First-principles data

When Sn2PbZrO6 [Fm-3m] is calculated with DFT-PBEsol, the average volume per atom is 14.5 Å^3/atom.
When scheelite-type ZrGeO4 is calculated with SevenNet-l3i5 (machine-learned potential), the average volume per atom is 10.8 Å^3/atom. Experiment gives ZrGeO4 (I41/a) a volume of 10.41 Å³/atom (diffraction).
When HfZrNb2Si4 [Pmmm] (external pressure of 6 GPa) is calculated with PET-OMat-S (machine-learned potential), the average volume per atom is 16.3 Å^3/atom.
When Zn2SeTe [R3m] is calculated with SevenNet-0 (machine-learned potential), the average volume per atom is 26.6 Å^3/atom.
We ran EDIP (force field) on SiC [P3m1] (under biaxial strain of +3% in the (10-10) plane) and found that its average volume per atom is 10.8 Å^3/atom. When unstrained SiC (24-layer polytype, R3m) is measured, the volume is 10.37 Å³/atom (diffraction).
When SnGe3S4 [Pm] (under uniaxial strain of +0.5% in the [100] direction) is calculated with PET-OMAD-S (machine-learned potential), the average volume per atom is 20.8 Å^3/atom.
We ran DFT-PBE on rocksalt LaP [Fm-3m] and found that its average volume per atom is 27.7 Å^3/atom. Experiment gives LaP (Fm-3m) a volume of 27.18 Å³/atom (diffraction).
When LuFeAl2O6 [P4/mmm] (external pressure of 2.5 GPa) is calculated with MACE-MPA-0 (machine-learned potential), the average volume per atom is 9.8 Å^3/atom.